We ran LDA on ScAgGa (P-6m2) (+0.75% uniaxial strain along [1-100]) and found that its DOS within ~0.2 eV of E_F is 0.718 states/eV per atom, its avg. Fermi velocity v_F is 4.316 10⁵ m/s, its E_strain is 0.528 meV/atom and its uniaxial tensile stress (negative in compression) is 1.270 GPa.
When orthorhombic HfZr2TiN2 (No. 38) is calculated with AM05, the DOS within ~0.2 eV of E_F is 0.504 states/eV per atom.
We ran LDA on GeSiC2 (P-6m2) (at 3 GPa) and found that its volume is 13.3 A^3/atom.
We ran r2SCAN on NaAgPo (P4/nmm) and found that its mass density is 6.856 g/cm³, its mean nearest-neighbour (NN) spacing is 3.103 Å, its a-axis length is 4.649 Å, its c is 7.618 Å and its average Na-site bond length (9 nearest neighbors) is 3.334 Å.
When LiInS2 (I4/mcm) is calculated with PET-OMAD-S (machine-learned potential), the volume is 19.9 A^3/atom. As measured, LiInS2 (Pna21) has a volume of 22.43 Å³/atom (diffraction).
When orthorhombic tridymite (silica) (No. 20) (+1.6% uniaxial strain along [100], other dimensions held) is calculated with HSE06+BSE, the binding energy E_b of the lowest-energy direct exciton is 1.345 eV and the index of refraction at 589 nm (excitons included) is 1.521. Experiment gives unstrained SiO2 (quartz) a refractive index of 1.544 (at 589 nm, uniaxial crystal). Experiment gives unstrained SiO2 (α-quartz, P3121) an exciton binding energy of 0.6 eV (single crystal, approximate, absorption edge minus first exciton peak).
When SrMgZrPt2 (I-4m2) is calculated with r2SCAN, the ρλ along the c-axis is 20.47 10⁻¹⁶ Ω m².
When trigonal LiYTe2 (No. 156) is calculated with MS2, the reciprocal of the direction-averaged inverse hole effective mass is 0.385 m_0.
When orthorhombic Cs2SnBrCl3I2 (No. 42) (+3% biaxial strain in the (100) plane, other dimensions held) is calculated with BEEF-vdW, the calculated energy gap is 1.27 eV.
We ran PBEsol on NiAs-type scandium monotelluride (+1.5% uniaxial strain along [11-20]) and found that its volume is 24.7 A^3/atom.
We ran r2SCAN on Ag3Al5 (P-6m2) and found that its a-axis length is 2.880 Å, its c is 18.25 Å, its mass density is 5.810 g/cm³ and its mean nearest-neighbour (NN) spacing is 2.813 Å.
When In2GaAsSb2 (P-4m2) is calculated with SOGGA11, the volume is 31.1 A^3/atom.